Simulation summary

- Cd4MgO5 (space group I4/m): MACE-MPA-0 (machine-learned potential) lowest zone-center optical phonon frequency (negative if imaginary) 81.44 cm^-1
- cubic ScPb2TaO6 (space group Fm-3m): BEEF-vdW effective mass of electrons 0.29 m₀
- trigonal CsHgTlCl6 (space group P312), under uniaxial strain of +2% in the [11-20] direction: mBJ calculated minimum direct band gap 3.227 eV
- monoclinic BiO2 (space group C2/c), +3% (001) biaxial strain, out-of-plane dimension fixed: GW (G0W0@r2SCAN) calculated minimum direct band gap 2.080 eV [measured: unstrained BiO2 (C2/c): optical gap 2.0 eV (at an unstated temperature)]
- rhombohedral RbK2Cu3P2 (space group R-3m): DFT-PBEsol hole effective mass mh* harmonically averaged over directions 0.742 m₀, arithmetic mean of the Voigt and Reuss shear moduli 15.37 GPa, Young's modulus E in the Hill approximation 39.33 GPa, elastic stiffness coefficient c11 49.59 GPa, elastic stiffness coefficient c12 14.03 GPa
- Fe5CoPd2Ni2 (space group P4/mmm), -1% biaxial strain in the (001) plane: HISS density of electronic states g(E) within roughly 0.2 eV on either side of the Fermi level 0.357 states/eV per atom, DOS spin polarization near EF -47.89 %, highest spin moment of any atom 3.402 μ_B
- rhombohedral Mg3IrO6 (space group R-3), +1% (0001) biaxial strain: MACE-MPA-0 (machine-learned potential) atomic volume 11.3 A^3/atom
- cubic TiSi (space group Pm-3m): DFT-HSE06 atomic volume 14.7 A^3/atom
- Ge2TeS3 (space group C2), +0.5% uniaxial strain along [010]: revTPSS effective mass of electrons 0.46 m₀
- Li2MnSiSe4 (space group I-42m): DFT-PBEsol atomic volume 22.5 A^3/atom
- PbAl2ZrO6 (space group Amm2): DFT-r2SCAN atomic volume 11.3 A^3/atom
- cubic Si3Ge5 (space group P-43m): GFN1-xTB (tight binding) lowest zone-center optical phonon frequency (negative if imaginary) 69.87 cm^-1
- rhombohedral In6GaP2Sb5 (space group R3m): PET-MAD-S 1.6 (machine-learned potential) atomic volume 31.4 A^3/atom
- monoclinic Zn4SeTe2S (space group Cm), under uniaxial strain of -0.8% in the [001] direction: SG4 effective mass of electrons 0.12 m₀
- monoclinic LaAlSe2 (space group Cm), external pressure of 6 GPa: DFT-HSE06 (remark: doubtful) calculated minimum direct band gap 0.986 eV
- rhombohedral Mg2LuBiO6 (space group R3): DFT-r2SCAN arithmetic mean of the Voigt and Reuss shear moduli 80.16 GPa, Young's modulus E in the Hill approximation 202.1 GPa, elastic stiffness coefficient c11 264.1 GPa, elastic stiffness coefficient c12 108.0 GPa, elastic stiffness coefficient c13 81.53 GPa